Simulation summary

ordered GeS0.5Se0.5 (P4/mmm); PW91; Hill shear modulus 42.11 GPa; Young's modulus E in the Hill approximation 102.0 GPa; elastic stiffness c11 120.6 GPa; elastic stiffness c12 58.36 GPa; elastic stiffness c13 4.28 GPa; elastic stiffness c33 154.8 GPa
ordered NiGe0.25Si0.75 (Pm); PET-OMat-S (machine-learned potential); Hill shear modulus 58.65 GPa; Young's modulus E in the Hill approximation 156.3 GPa
lanthanum titanium iron oxide (La2TiFeO6) (P4/mmm); SevenNet-l3i5 (machine-learned potential); Hill shear modulus 56.32 GPa; Young's modulus E in the Hill approximation 149.3 GPa; elastic stiffness c11 206.0 GPa; elastic stiffness c12 108.6 GPa; elastic stiffness c13 98.04 GPa; elastic stiffness c33 262.9 GPa
ZrSi2GeO8 (P-1); rigid-ion Morse (force field); Hill shear modulus 138.1 GPa; Young's modulus E in the Hill approximation 356.4 GPa; Hill-averaged Poisson ratio 0.291; longitudinal sound velocity vl (polycrystalline) 9.684 km s⁻¹; vt (polycrystal) 5.259 km s⁻¹; elastic Debye temperature θD 820.6 K
Fe-Mn compound Fe7Mn (P-6m2); MACE-MPA-0 (machine-learned potential); Hill shear modulus 93.28 GPa; Young's modulus E in the Hill approximation 244.9 GPa; elastic stiffness c11 373.1 GPa; elastic stiffness c12 187.6 GPa; elastic stiffness c13 109.2 GPa; elastic stiffness c33 407.7 GPa
CdHg4S5 (I-4m2); Stillinger-Weber (force field); Hill shear modulus 27.25 GPa; Young's modulus E in the Hill approximation 71.99 GPa; elastic stiffness c11 106.4 GPa; elastic stiffness c12 40.93 GPa; elastic stiffness c13 53.18 GPa; elastic stiffness c33 95.55 GPa
cobalt nickel boride (CoNi3B2) (Fmm2); PET-OMat-S (machine-learned potential); Hill shear modulus 101.1 GPa; Young's modulus E in the Hill approximation 268.1 GPa; Hill-averaged Poisson ratio 0.326; longitudinal sound velocity vl (polycrystalline) 6.919 km s⁻¹; vt (polycrystal) 3.517 km s⁻¹; elastic Debye temperature θD 570.8 K
1T-SnSe2; vdW-DF-cx; Hill shear modulus 17.92 GPa; Young's modulus E in the Hill approximation 46.17 GPa; elastic stiffness c11 99.91 GPa; elastic stiffness c12 28.59 GPa; elastic stiffness c13 23.74 GPa; elastic stiffness c33 31.27 GPa
ScTi3N4 (Pm-3m); PET-OMat-S (machine-learned potential); Hill shear modulus 164.4 GPa; Young's modulus E in the Hill approximation 404.3 GPa; elastic stiffness c11 491.8 GPa; elastic stiffness c12 128.1 GPa; elastic stiffness c44 153.7 GPa
calcium silver arsenide (CaAgAs) (P6_3/mmc); PBE+D3(BJ); Hill shear modulus 33.31 GPa; Young's modulus E in the Hill approximation 84.38 GPa; elastic stiffness c11 142.1 GPa; elastic stiffness c12 71.01 GPa; elastic stiffness c13 26.67 GPa; elastic stiffness c33 67.83 GPa
copper indium gallium oxide (Cu2InGaO4) (P-3m1); DFT (PBE); Hill shear modulus 41.69 GPa; Young's modulus E in the Hill approximation 113.0 GPa; elastic stiffness c11 171.6 GPa; elastic stiffness c12 78.22 GPa; elastic stiffness c13 95.01 GPa
ordered Si0.5Ge0.5 (P6_3/mmc); MACE-MPA-0 (machine-learned potential); Hill shear modulus 21.51 GPa; Young's modulus E in the Hill approximation 59.00 GPa; energy difference ΔE with respect to the P3m1 phase 331.6 meV atom⁻¹
cubic ZrPbO3; DFT (PBE); Hill shear modulus 79.41 GPa; Young's modulus E in the Hill approximation 203.7 GPa; elastic stiffness c11 293.1 GPa; elastic stiffness c12 87.56 GPa; elastic stiffness c44 66.78 GPa [experimental value: C11 212 GPa (cubic perovskite, single crystal, paraelectric phase, 151 K above Tc, slightly clamped, Brillouin light scattering), C44 62.6 GPa (cubic perovskite, single crystal, paraelectric phase, close to the antiferroelectric transition temperature, Brillouin light scattering)]
cobalt copper antimonide (Co3Cu3Sb2) (P4mm); PET-OMat-S (machine-learned potential); Hill shear modulus 50.28 GPa; Young's modulus E in the Hill approximation 132.9 GPa; elastic stiffness c11 185.8 GPa; elastic stiffness c12 94.22 GPa; elastic stiffness c13 93.36 GPa; elastic stiffness c33 181.2 GPa
nickel tin antimonide (Ni3Sn2Sb2) (C2/m); PET-OMat-S (machine-learned potential); Hill shear modulus 39.18 GPa; Young's modulus E in the Hill approximation 103.3 GPa; Hill-averaged Poisson ratio 0.318; longitudinal sound velocity vl (polycrystalline) 4.172 km s⁻¹; vt (polycrystal) 2.155 km s⁻¹; elastic Debye temperature θD 271.7 K
In2Sb2SeTe5 (R3m); SevenNet-0+D3(BJ) (machine-learned potential); Hill shear modulus 7.18 GPa; Young's modulus E in the Hill approximation 20.34 GPa; elastic stiffness c11 57.54 GPa; elastic stiffness c12 40.78 GPa; elastic stiffness c13 32.04 GPa; elastic stiffness c33 45.38 GPa
ordered CdS0.5Te0.5 (P3m1); Stillinger-Weber (force field); Hill shear modulus 26.17 GPa; Young's modulus E in the Hill approximation 66.59 GPa; elastic stiffness c11 81.08 GPa; elastic stiffness c12 31.33 GPa; elastic stiffness c13 29.95 GPa; elastic stiffness c33 94.60 GPa
cobalt nickel fluoride (CoNiF4) (Cmmm); DFT (PBE); Hill shear modulus 29.35 GPa; Young's modulus E in the Hill approximation 80.54 GPa; largest single-site spin moment (m_max) 2.503 Bohr magnetons
In6PAs5 (P3m1); MACE-MPA-0 (machine-learned potential); Hill shear modulus 21.68 GPa; Young's modulus E in the Hill approximation 57.52 GPa; elastic stiffness c11 90.88 GPa; elastic stiffness c12 40.54 GPa; elastic stiffness c13 34.06 GPa; elastic stiffness c33 97.71 GPa
Y2GeHfO7 (Cm); DFT (PBE); Hill shear modulus 40.50 GPa; Young's modulus E in the Hill approximation 108.5 GPa; Hill-averaged Poisson ratio 0.340; longitudinal sound velocity vl (polycrystalline) 5.625 km s⁻¹; vt (polycrystal) 2.770 km s⁻¹
Pd-Ag-Sn compound Pd3Ag3Sn2 (Pmm2); MACE-MPA-0 (machine-learned potential); Hill shear modulus 24.19 GPa; Young's modulus E in the Hill approximation 66.68 GPa
gallium nitride (GaN); PET-OMat-S (machine-learned potential); Hill shear modulus 116.6 GPa; Young's modulus E in the Hill approximation 285.0 GPa; elastic stiffness c11 340.8 GPa; elastic stiffness c12 104.1 GPa; elastic stiffness c13 70.57 GPa; elastic stiffness c33 366.5 GPa [experimental value: shear modulus 118 GPa, Young's modulus 295 GPa (nanoindentation), C11 390 GPa (298 K), C12 145 GPa (wurtzite), C13 92 GPa (wurtzite, single crystal, 303 K, resonant ultrasound spectroscopy with laser-Doppler interferometry), C33 381 GPa (wurtzite, single crystal, GaN substrate)]
LaYSi2O7 (C2); DFT (PBEsol); Hill shear modulus 45.43 GPa; Young's modulus E in the Hill approximation 121.9 GPa; Hill-averaged Poisson ratio 0.341; longitudinal sound velocity vl (polycrystalline) 6.553 km s⁻¹; vt (polycrystal) 3.219 km s⁻¹
Ga3As2Bi (I-4m2); PET-OMAD-S+D3(BJ) (machine-learned potential); Hill shear modulus 28.04 GPa; Young's modulus E in the Hill approximation 72.35 GPa; elastic stiffness c11 100.1 GPa; elastic stiffness c12 26.79 GPa; elastic stiffness c13 44.86 GPa; elastic stiffness c33 84.14 GPa
anatase (TiO2); MACE-MPA-0+D3(BJ) (machine-learned potential); Hill shear modulus 54.64 GPa; Young's modulus E in the Hill approximation 148.9 GPa; energy difference ΔE with respect to the P3121 phase -126.6 meV atom⁻¹; Hill-averaged Poisson ratio 0.363; longitudinal sound velocity vl (polycrystalline) 8.158 km s⁻¹; vt (polycrystal) 3.784 km s⁻¹ [experimental value: TiO2 (P42/mnm): transverse speed of sound 5.14 km/s (Voigt-Reuss-Hill average of measured elastic constants); TiO2 (phase not stated): Poisson's ratio 0.28 (polycrystal, 298 K), longitudinal speed of sound 9.26 km/s (298 K); TiO2 (rutile, P42/mnm): shear modulus 111 GPa; TiO2 (tetragonal): Young's modulus 283 GPa]
WZ AlAs; revPBE; Hill shear modulus 38.98 GPa; Young's modulus E in the Hill approximation 97.17 GPa; elastic stiffness c11 121.1 GPa; elastic stiffness c12 41.58 GPa; elastic stiffness c13 28.01 GPa [experimental value: AlAs (F-43m): shear modulus 44 GPa, Young's modulus 116 GPa]
Ta6PtAl (Pm-3); PET-OMAD-S (machine-learned potential); Hill shear modulus 86.80 GPa; Young's modulus E in the Hill approximation 226.7 GPa; elastic stiffness c11 369.3 GPa; elastic stiffness c12 107.4 GPa; elastic stiffness c44 65.54 GPa; Hill-averaged Poisson ratio 0.306
rock-salt PbSe (Fm-3m); PET-OMat-S (machine-learned potential); Hill shear modulus 22.38 GPa; Young's modulus E in the Hill approximation 57.11 GPa; elastic stiffness c11 105.9 GPa; elastic stiffness c12 10.76 GPa; elastic stiffness c44 12.78 GPa; Hill-averaged Poisson ratio 0.276 [experimental value: shear modulus 25.3 GPa (300 K, from measured sound speeds, ultrasonic pulse-echo), Young's modulus 64.3 GPa (polycrystal, PECS sintered, resonant ultrasound spectroscopy), C11 124 GPa (300 K), C12 19.3 GPa (300 K), C44 15.91 GPa (298 K), Poisson's ratio 0.27 (polycrystal)]
AlPb2TaO6 (Fm-3m); SevenNet-0 (machine-learned potential); Hill shear modulus 81.31 GPa; Young's modulus E in the Hill approximation 211.2 GPa; elastic stiffness c11 258.4 GPa; elastic stiffness c12 133.4 GPa; elastic stiffness c44 96.99 GPa; Hill-averaged Poisson ratio 0.299
Hf-Ag-In compound Hf2AgIn (P4mm); PET-OMat-S (machine-learned potential); Hill shear modulus 35.22 GPa; Young's modulus E in the Hill approximation 93.02 GPa; elastic stiffness c11 140.7 GPa; elastic stiffness c12 39.70 GPa; elastic stiffness c13 78.02 GPa; elastic stiffness c33 105.5 GPa
lutetium scandium iron oxide (LuScFe4O8) (C2/m); PET-OMat-S (machine-learned potential) (remark: not the ground state); Hill shear modulus 51.89 GPa; Young's modulus E in the Hill approximation 138.8 GPa
lead tin selenide (Pb2SnSe3) (P-3m1); DFT (PBE); Hill shear modulus 27.94 GPa; Young's modulus E in the Hill approximation 69.92 GPa; elastic stiffness c11 82.06 GPa; elastic stiffness c12 23.55 GPa; elastic stiffness c13 34.98 GPa; elastic stiffness c33 70.88 GPa